Calculated properties

YAlMoN4 in I222 by r2SCAN → volume 13.4 Å³ per atom
SrHgS2 in R-3m by r2SCAN+rVV10 → volume 33.2 Å³ per atom
SnIrZr2 in P4/mmm by r2SCAN → volume 19.8 Å³ per atom
NbYF6 in P2_1/m by r2SCAN → volume 14.8 Å³ per atom
AlMn3NbZr in P6_3mc by r2SCAN → volume 15.8 Å³ per atom
CaFeAlGe2 in P3m1 by r2SCAN → volume 20.9 Å³ per atom
ScCrF6 in Fm-3m by r2SCAN+U → volume 15.0 Å³ per atom
Cu2SrF6 in C2/c by r2SCAN → volume 13.5 Å³ per atom
AlV5Ti2 in P4/mmm by r2SCAN → volume 15.3 Å³ per atom
K3Na(SeS)(CO3) in P1 by r2SCAN → volume 20.8 Å³ per atom
TiTbLa2O6 in Ibca by r2SCAN+U → volume 15.6 Å³ per atom
VSc2Te5 in C2/m by HSE06+D3 → volume 27.0 Å³ per atom
MoP4 in C2/c, no spin by r2SCAN+rVV10 → volume 16.2 Å³ per atom
ZnPt3S4 in P-43n by r2SCAN+rVV10 → volume 16.9 Å³ per atom
MnCo3O4 in Pmn2_1 by r2SCAN+U → volume 12.2 Å³ per atom
AgMg3Sb3 in P3m1 by r2SCAN+rVV10 → volume 25.1 Å³ per atom
InSbO3 in C2 by r2SCAN+rVV10 → volume 14.2 Å³ per atom
tungsten dinitride (WN2) in P-6m2, spin-paired calculation by r2SCAN → volume 9.5 Å³ per atom [observed: WN2 (R-3m): volume 13.18 Å³/atom (diffraction)]
FeIn4Si5 in P3m1 by r2SCAN → volume 21.1 Å³ per atom
HfZn3S5 in Pmn2_1 by r2SCAN+rVV10 → volume 20.1 Å³ per atom
OsTm4Te in Pnma by r2SCAN → volume 25.3 Å³ per atom
Cu2MoO3 in Immm by r2SCAN → volume 11.6 Å³ per atom
InZn2LiTe4 in I-42m by HSE06 → volume 30.8 Å³ per atom
CoMnGe2 in Pmmm by r2SCAN → volume 14.5 Å³ per atom